Crystal, Symmetry, Case, expt., Functional, Remark, Result
BaInBi₄, "F4̄3m, #216", -, -, r2SCAN, -, lattice constant a 9.454 angstrom
tetragonal barium molybdate, -, -, "a = 5.62, c = 12.82 Å (scheelite, X-ray diffraction)", HSE06, -, lattice constant a 5.621 angstrom; unit-cell parameter c 12.81 angstrom
KNiRhCl6, P312, -, -, r2SCAN, -, lattice constant a 6.140 angstrom; unit-cell parameter c 7.036 angstrom
lanthanum zinc titanate, "P2₁/c, #14", "point defect Cl_O (site 3 of 3), 1 in 24", -, HSE06, -, lattice constant a 5.594 angstrom; b 5.807 angstrom; unit-cell parameter c 9.691 angstrom; mean distance between the dopant and its 2 nearest neighbours 2.360 angstrom; change in average atomic volume 4.051 %
NaCl-type cadmium sulfide, -, "point defect W_Cd, 1 in 16", -, r2SCAN, -, lattice constant a 5.449 angstrom; mean distance between the dopant and its 6 nearest neighbours 2.529 angstrom; change in average atomic volume -0.224 %
RbLiTe, "P4/nmm, #129", -, -, r2SCAN, -, lattice constant a 4.958 angstrom; unit-cell parameter c 7.953 angstrom
dinickel germanide, "P6₃/mmc, #194", "point defect Zr_Ni (14-fold site), 1 in 24", -, r2SCAN, -, lattice constant a 4.003 angstrom; unit-cell parameter c 5.154 angstrom; mean distance between the dopant and its 14 nearest neighbours 2.714 angstrom; change in average atomic volume 3.572 %
WRh3, P63/mmc, "Sn substituting for W, 1 in 6", -, r2SCAN, -, lattice constant a 5.475 angstrom; unit-cell parameter c 4.375 angstrom; mean distance between the dopant and its 12 nearest neighbours 2.764 angstrom; change in average atomic volume 1.103 %
CaCu₄Si₃, "P4/mmm, #123", "point defect Sb_Si (5-fold site), 1 in 12", -, r2SCAN, -, lattice constant a 4.048 angstrom; unit-cell parameter c 7.583 angstrom; mean distance between the dopant and its 5 nearest neighbours 2.622 angstrom; change in average atomic volume 2.572 %
Ti₄Ir₂Co, "R3̄m, #166", -, -, r2SCAN, -, lattice constant a 4.304 angstrom; unit-cell parameter c 20.83 angstrom; mass per unit volume 9.465 g/cc; mean distance to the closest neighbouring atom 2.605 angstrom; minimum interatomic distance 2.596 angstrom
RbK₂LaBr₆, "R3, #146", -, -, r2SCAN, -, lattice constant a 8.216 angstrom; unit-cell parameter c 21.41 angstrom
HfSn₂S₃Se₃, -, 2D slab, -, r2SCAN, -, lattice constant a 3.742 angstrom; b 19.54 angstrom; thickness t measured between outermost atomic centres 3.113 angstrom
Ag₂B₂MnO₆, "R3̄, #148", -, -, r2SCAN, -, lattice constant a 4.821 angstrom; unit-cell parameter c 17.22 angstrom
EuFe₂Si₂, "I4/mmm, #139", -, -, PBEsol, doubtful, lattice constant a 3.925 angstrom; unit-cell parameter c 9.770 angstrom; mass per unit volume 7.057 g/cc; mean distance to the closest neighbouring atom 2.420 angstrom; minimum interatomic distance 2.256 angstrom
Hf2Ta5NbC6, R3m, middle pair, -, r2SCAN, -, lattice constant a 6.325 angstrom; unit-cell parameter c 30.80 angstrom; d_min(Nb–Nb) 4.409 angstrom
Ta₂WMoN₄, "P3m1, #156", -, -, r2SCAN, -, lattice constant a 2.882 angstrom; unit-cell parameter c 11.61 angstrom
CeNiZn, "P6̄2m, #189", -, "a = 7.141, c = 3.888 Å", PBEsol, -, lattice constant a 6.864 angstrom; unit-cell parameter c 3.845 angstrom; mass per unit volume 8.389 g/cc; mean distance to the closest neighbouring atom 2.652 angstrom; minimum interatomic distance 2.506 angstrom
fergusonite YNbO4, C2/c, "Lu substituting for Nb, 1 in 4", -, r2SCAN, -, lattice constant a 7.253 angstrom; b 10.97 angstrom; unit-cell parameter c 5.237 angstrom; mean distance between the dopant and its 4 nearest neighbours 2.140 angstrom; change in average atomic volume 1.826 %
Mn₂TiSe₄, "P1, #1", "point defect Sb_Se (next to 3 Mn and 1 Ti), 1 in 20", -, r2SCAN, -, lattice constant a 3.701 angstrom; b 6.575 angstrom; unit-cell parameter c 7.143 angstrom; mean distance between the dopant and its 4 nearest neighbours 2.744 angstrom; change in average atomic volume 0.176 %
TiNb₂Ru₄Al, "R3̄m, #166", -, -, r2SCAN, -, lattice constant a 4.368 angstrom; unit-cell parameter c 21.52 angstrom
P4N6O, Pnnm, "Se substituting for N (3-fold site), 1 in 24", -, HSE06, -, lattice constant a 6.176 angstrom; b 6.873 angstrom; unit-cell parameter c 6.887 angstrom; mean distance between the dopant and its 3 nearest neighbours 2.368 angstrom; change in average atomic volume 1.983 %
Nb₅Mo, "Cmmm, #65", -, -, r2SCAN, -, lattice constant a 3.271 angstrom; b 13.65 angstrom; unit-cell parameter c 4.712 angstrom; mass per unit volume 8.848 g/cc; mean distance to the closest neighbouring atom 2.764 angstrom; average nearest-neighbor distance around Nb (CN = 8) 2.842 angstrom
ZrNi₄In, "F4̄3m, #216", "point defect Au_Ni, 1 in 16", -, r2SCAN, -, lattice constant a 6.922 angstrom; mean distance between the dopant and its 6 nearest neighbours 2.535 angstrom; change in average atomic volume 2.677 %
Ge₁₁Si, "P1, #1", -, -, r2SCAN, -, lattice constant a 5.644 angstrom; b 6.922 angstrom; unit-cell parameter c 8.002 angstrom
Zr₃CN, "R3m, #160", "point defect Ti_Zr (next to 3 N), 1 in 21", -, r2SCAN, -, lattice constant a 3.301 angstrom; unit-cell parameter c 23.78 angstrom; mean distance between the dopant and its 3 nearest neighbours 2.123 angstrom; change in average atomic volume -1.078 %
Li₂FeAlO₄, "Pmn2₁, #31", -, -, PBEsol, -, lattice constant a 6.174 angstrom; b 5.480 angstrom; unit-cell parameter c 4.953 angstrom
Ta₄CrC₄, "I4/m, #87", -, -, r2SCAN, -, lattice constant a 6.869 angstrom; unit-cell parameter c 4.435 angstrom; mass per unit volume 13.08 g/cc; mean distance to the closest neighbouring atom 2.099 angstrom; average nearest-neighbor distance around Cr (CN = 4) 2.115 angstrom
A15 V₃Ge, "Pm3̄n, #223", "point defect Pb_V, 1 in 24", -, r2SCAN, -, lattice constant a 4.779 angstrom; mean distance between the dopant and its 14 nearest neighbours 2.889 angstrom; change in average atomic volume 2.736 %
Pb2SeTe, Pm, "Sb substituting for Te (site 2 of 3), 1 in 6", -, r2SCAN, -, lattice constant a 6.425 angstrom; b 6.321 angstrom; unit-cell parameter c 10.04 angstrom; mean distance between the dopant and its 6 nearest neighbours 3.158 angstrom; change in average atomic volume -1.648 %
SrNi₃Al₂, "P6/mmm, #191", "point defect Zn_Al, 1 in 12", -, r2SCAN, -, lattice constant a 5.391 angstrom; unit-cell parameter c 3.749 angstrom; mean distance between the dopant and its 6 nearest neighbours 2.450 angstrom; change in average atomic volume -0.189 %
CrFeIr₂, "Pmm2, #25", -, -, r2SCAN, -, lattice constant a 2.654 angstrom; b 4.130 angstrom; unit-cell parameter c 4.548 angstrom
lithium superoxide, "P2₁/c, #14", "point defect N_O (4-fold site), 1 in 32", -, r2SCAN, -, lattice constant a 4.638 angstrom; b 4.806 angstrom; unit-cell parameter c 6.293 angstrom; mean dopant–nearest-neighbour distance 1.202 angstrom; change in average atomic volume 3.254 %